DFT results

ordered Cd0.25Zn0.75Se0.75Te0.25 in Cm was studied in HSE, where its a equals 15.57 Å, its lattice parameter b equals 4.163 Å, its lattice parameter c equals 7.249 Å, its theoretical density equals 5.372 g/cm^3, its ⟨dNN⟩ equals 2.535 Å and its β angle of the conventional unit cell equals 117.7 deg.
In the lab, unstrained ZrB2 (P6/mmm) shows a = 3.169, c = 3.53 Å and a density of 6 g/cm³. AlB2-type ZrB2 in P6/mmm (-2.4% uniaxial strain along [1-100]) was studied in r²SCAN, where its a equals 3.111 Å, its lattice parameter c equals 3.576 Å, its theoretical density equals 6.177 g/cm^3, its ⟨dNN⟩ equals 2.030 Å, its distance from zirconium to the closest atom in its first coordination shell equals 2.527 Å and its longest Zr bond length in the first coordination shell equals 2.550 Å.
CaAgRhH6 in F-43m was studied in r²SCAN, where its a equals 7.012 Å, its theoretical density equals 4.950 g/cm^3, its ⟨dNN⟩ equals 1.836 Å, its distance from rhodium to the closest atom in its first coordination shell equals 1.652 Å and its longest Rh bond length in the first coordination shell equals 1.652 Å.
Experiment gives MgO (Fm-3m) a = 4.2 Å (periclase, fully sintered) and a density of 3.5 g/cm³ (periclase). MgO in Fm-3m was studied in r²SCAN, where its a equals 4.195 Å, its theoretical density equals 3.627 g/cm^3, its ⟨dNN⟩ equals 2.097 Å, its distance from magnesium to the closest atom in its first coordination shell equals 2.097 Å and its longest Mg bond length in the first coordination shell equals 2.097 Å.
Cu5Ge in R32 (+1.6% biaxial strain in the (0001) plane) was studied in r²SCAN, where its a equals 4.527 Å, its lattice parameter c equals 12.42 Å, its theoretical density equals 8.825 g/cm^3, its ⟨dNN⟩ equals 2.556 Å, its distance from germanium to the closest atom in its first coordination shell equals 2.562 Å and its longest Ge bond length in the first coordination shell equals 2.613 Å.
Within r²SCAN, NbCoPd in Imm2 is found to have an a of 3.076 Å, a lattice parameter b of 3.260 Å, a lattice parameter c of 8.613 Å, a theoretical density of 9.934 g/cm^3 and a ⟨dNN⟩ of 2.584 Å.
ordered LiSn0.5Ge0.5Se1.5S0.5 in Cm (-1.6% biaxial strain in the (100) plane) was studied in r²SCAN, where its a equals 8.575 Å, its lattice parameter b equals 9.465 Å, its lattice parameter c equals 5.996 Å, its theoretical density equals 4.138 g/cm^3, its ⟨dNN⟩ equals 2.392 Å and its distance from germanium to the closest atom in its first coordination shell equals 2.239 Å.
Within r²SCAN, AlB2N3 in P6_3mc (at 8 GPa) is found to have an a of 2.723 Å, a lattice parameter c of 13.49 Å, a theoretical density of 3.474 g/cm^3, a ⟨dNN⟩ of 1.587 Å, a distance from aluminum to the closest atom in its first coordination shell of 1.749 Å and a longest Al bond length in the first coordination shell of 1.866 Å.
Within r²SCAN, Sr2SeTe in R-3m is found to have an a of 4.583 Å, a lattice parameter c of 22.54 Å, a theoretical density of 4.640 g/cm^3, a ⟨dNN⟩ of 3.213 Å and an average bond length from Sr to its 6 closest atoms of 3.246 Å.
Within r²SCAN+D3(BJ), Pt3Se4Te2 in P3m1 is found to have an a of 3.850 Å, a lattice parameter c of 15.35 Å, a theoretical density of 9.742 g/cm^3, a ⟨dNN⟩ of 2.574 Å, a distance from selenium to the closest atom in its first coordination shell of 2.542 Å and a longest Se bond length in the first coordination shell of 2.568 Å.
Measurements on WOCl4 (I4) find a = 8.463, c = 3.989 Å (tetragonal, X-ray powder diffraction) and a density of 3.95 g/cm³ (tetragonal). tungsten oxytetrachloride in I4 was studied in r²SCAN+rVV10, where its a equals 8.429 Å, its lattice parameter c equals 3.901 Å, its theoretical density equals 4.093 g/cm^3, its ⟨dNN⟩ equals 2.105 Å, its distance from chlorine to the closest atom in its first coordination shell equals 2.292 Å and its longest Cl bond length in the first coordination shell equals 2.292 Å.
Within r²SCAN, ordered Mo0.75W0.25N in P-6m2 is found to have an a of 5.719 Å, a lattice parameter c of 2.858 Å, a theoretical density of 10.83 g/cm^3, a ⟨dNN⟩ of 2.159 Å and an average bond length from Mo to its 6 closest atoms of 2.189 Å.